## ordered In0.5Al0.5Sb(11-20) surface [R3m], 4.5 Å film
PBEsol results
electron affinity: 3.8 eV

## rock-salt InN [Fm-3m]
PBEsol results
energy of formation: 0.1 eV per atom
measured: InN (P63mc): formation enthalpy = -0.0881 eV/atom

## 8H-ZnS [P63mc], neutral S vacancy (site 1 of 4), 48-atom cell, S-rich
PET-OMat-S (machine-learned potential) results
defect formation energy: 3.6 eV

## Cu2ZnSnSe2S2 [P1]
PET-OMAD-S+D3(BJ) (machine-learned potential) results
volume: 20 Å³ per atom

## rutile MgF2 [P42/mnm], Au substituting for Mg, under +1.5% of biaxial strain in the (001) plane, 1 in 8
HSE06@PBE results
remark: doubtful
theoretical widest gap near the Fermi level: 2.580 eV
measured: undoped MgF2 (P42/mnm): band gap = 12.2 eV

## Zr3PtS4Te4 [Pm], Br substituting for S (site 1 of 4), 1 in 8
r2SCAN+D3(BJ) results
density of states within about 0.4 eV of the Fermi level: 0.215 states/eV per atom

## VZn3 [Pm-3m]
AM05 results
volume: 13 Å³ per atom
measured: volume = 14.24 Å³/atom (diffraction)

## SiGeC14 [Imm2]
PBE results
mean distance from Ge to its 4 nearest neighbours: 1.816 Å

## InAl2PAs2(100) surface [I-4m2], 4.1 Å film
LDA results
remark: doubtful: it includes the strain energy of another functional's geometry
surface energy: 0.7 J/m²

## TiMo5 [P4/mmm]
EAM (force field) results
volume: 16 Å³ per atom

## RuAl2 [I4/mmm], (110) surface, 13.3 Å film
PBE results
work function: 4.2 eV

## half-Heusler MgCuSn(110) surface, 11.0 Å film
PET-MAD-S 1.6 (machine-learned potential) results
surface energy: 1.1 J/m²